Calculated properties

orthorhombic cesium metatitanate (Cs₂TiO₃) (Cmcm); GGA-PBE; computed E_g: 3.52 eV
triclinic Y₄CuFe₃O₁₂ (P-1); r2SCAN+U; enthalpy of formation: -2.75 eV atom⁻¹
NaCl-type rubidium bromide; HSE06 hybrid DFT; computed smallest direct gap: 5.44 eV [observed: band gap = 7.7 eV (single crystal)]
orthorhombic Li₉GeAsS (Imm2); HSE06 hybrid DFT; enthalpy of formation: -0.71 eV atom⁻¹
orthorhombic Si₄H (Cmce); GGA-PBE; atomic volume: 19.5 Å3/atom
monoclinic MoRh₂B₂ (Cc); r2SCAN meta-GGA; enthalpy of formation: -0.34 eV atom⁻¹
monoclinic NaCrTc₂O₆ (Cm); r2SCAN+U; magnetic moment per atom: 0.00 μB/atom
alpha-cesium molybdate (Pnma); an optimally tuned hybrid with spin-orbit coupling; computed E_g: 7.84 eV
Rb2BaBr4 (I-42d); GGA-PBE; ρ: 3.95 g/cc; decomposition energy (negative if stable): 20 meV per atom; cohesive energy E_c: 3.24 eV atom⁻¹
rhombohedral Gd₂Ni₇ (R-3m); r2SCAN meta-GGA; largest local moment: 7.12 μ_B; μ_0M: 1.17 T; Fermi-level spin polarization magnitude: 51 %; energy change from FM to the most stable non-FM ordering: -30 meV per magnetic atom [observed: Gd2Ni7 (phase not stated): saturation moment per atom = 1.406 μB]
KGdBe2Ge2 (P-3m1); r2SCAN meta-GGA; rigidity modulus: 39.4 GPa; Young modulus: 94 GPa
tetragonal Mn₉O₈Cl₂ (P-4m2); r2SCAN meta-GGA; ρ: 4.15 g/cc; decomposition energy (negative if stable): 21 meV per atom; cohesive energy E_c: 4.70 eV atom⁻¹
monoclinic Cs₃BP₂ (C2/c); r2SCAN meta-GGA; magnetic moment per atom: 0.00 μB/atom
orthorhombic vanadium(III) oxybromide (VOBr) (Pmmn); GGA-PBE; atomic volume: 20.5 Å3/atom [observed: volume = 17.92 Å³/atom (diffraction)]
BaPbP2S6 (Pc); r2SCAN+rVV10; enthalpy of formation: -0.97 eV atom⁻¹
triclinic Cr₂O₅·H₂O (P1); r2SCAN meta-GGA; ρ: 3.03 g/cc; cohesive energy E_c: 4.43 eV atom⁻¹